| Compound | Space group | Case | Theory | Remark | Result | experimental value |
|---|---|---|---|---|---|---|
| GdCu₄Ga₈ | Fmmm, #69 | - | PBE+U | - | highest spin magnetic moment among all atomic sites 6.930 μ_B | - |
| filled skutterudite LaFe₄Sb₁₂ | - | - | PBE | - | highest spin magnetic moment among all atomic sites 0.331 μ_B | - |
| MgNiO2 | R-3m | - | LDA | - | highest spin magnetic moment among all atomic sites 1.514 μ_B | - |
| Na₂VSiO₅ | P4/nmm, #129 | - | PBE+U | - | highest spin magnetic moment among all atomic sites 1.040 μ_B | - |
| R-MnO₂ | - | ε_biax = +3% in the (001) plane | LDA+U | - | highest spin magnetic moment among all atomic sites 2.661 μ_B | unstrained MnO2 (P42/mnm): ordered moment = 2.34 μB (for Mn) |
| InCrV₂O₈ | C2/m, #12 | ε_biax = -1% in the (001) plane | PBE | - | highest spin magnetic moment among all atomic sites 2.834 μ_B | - |
| NiCdTi₂O₆ | R3, #146 | in the unit cell of NiZnTi₂O₆ | PW91 | - | highest spin magnetic moment among all atomic sites 1.497 μ_B | - |
| AuNiF4 | Cmmm | - | r²SCAN | - | highest spin magnetic moment among all atomic sites 1.690 μ_B | - |
| CaFe₂B₂O₆ | I4/mcm, #140 | - | r²SCAN | - | highest spin magnetic moment among all atomic sites 3.650 μ_B | - |
| CdMnAsCl | P-6m2, #187 | - | rVV10+U | - | highest spin magnetic moment among all atomic sites 4.608 μ_B | - |
| SrNi₂AuIn₃ | Pmmn, #59 | - | PBE | - | highest spin magnetic moment among all atomic sites 0.000 μ_B | - |
| RbLi₂MnO₃ | Pmmn, #59 | - | PBE+U | - | highest spin magnetic moment among all atomic sites 3.730 μ_B | - |
| Li2Fe3BiO8 | R-3m | - | PBE+U | - | highest spin magnetic moment among all atomic sites 4.300 μ_B | - |
| CaVF7 | P21/m | - | r²SCAN | - | highest spin magnetic moment among all atomic sites 0.000 μ_B | - |
| SrGdSi₄N₇ | P6₃mc, #186 | - | PBE+U | - | highest spin magnetic moment among all atomic sites 6.840 μ_B | - |
| Co₂SbVO₆ | Cmcm, #63 | - | PBE+U | - | highest spin magnetic moment among all atomic sites 2.710 μ_B | - |
| FeSbO4 | F222 | +2.4% biaxial strain in the (100) plane | LDA+U | - | highest spin magnetic moment among all atomic sites 4.026 μ_B | - |
| RbNiRe2O8 | P-3 | - | r²SCAN | - | highest spin magnetic moment among all atomic sites 1.430 μ_B | - |
| Sr3CrGaO6 | R-3c | - | PBE+U | - | highest spin magnetic moment among all atomic sites 2.900 μ_B | - |
| KMnGeO₄ | P2₁, #4 | - | r²SCAN | - | highest spin magnetic moment among all atomic sites 3.630 μ_B | - |
| Pb₂CrTaO₆ | Fm-3m, #225 | - | PBE+U | - | highest spin magnetic moment among all atomic sites 2.870 μ_B | - |
| CoZnO₂ | P3m1, #156 | ε_biax = -3% in the (0001) plane | r²SCAN | not the ground state | highest spin magnetic moment among all atomic sites 2.572 μ_B | - |
| rhombohedral FeF₃ | R-3c, #167 | under +1.12% shear between [11-20] and [1-100] | PBEsol+U | - | highest spin magnetic moment among all atomic sites 4.320 μ_B; strain energy 0.207 meV/atom; τ_shear 0.465 GPa | unstrained FeF3 (rhombohedral, R-3c): ordered moment = 4.45 μB (for Fe, neutron diffraction) |
| LiFe₆Si₄ | R-3m, #166 | - | PBE | - | highest spin magnetic moment among all atomic sites 1.800 μ_B | - |